How well do first-principles methods describe C5H13N3O3 (P-1)?

### Volume
| source | value | notes |
|---|---|---|
| r2SCAN+D3(BJ) | 8.696 Å³/atom | calculated |
| r2SCAN+rVV10 | 8.56 Å³/atom | calculated |
| PET-OMat-S+D3(BJ) (machine-learned potential) | 8.882 Å³/atom | calculated |
| HSE06+D3(BJ) | 8.992 Å³/atom | calculated |
| lab | 9.02 Å³/atom | 120 K, diffraction |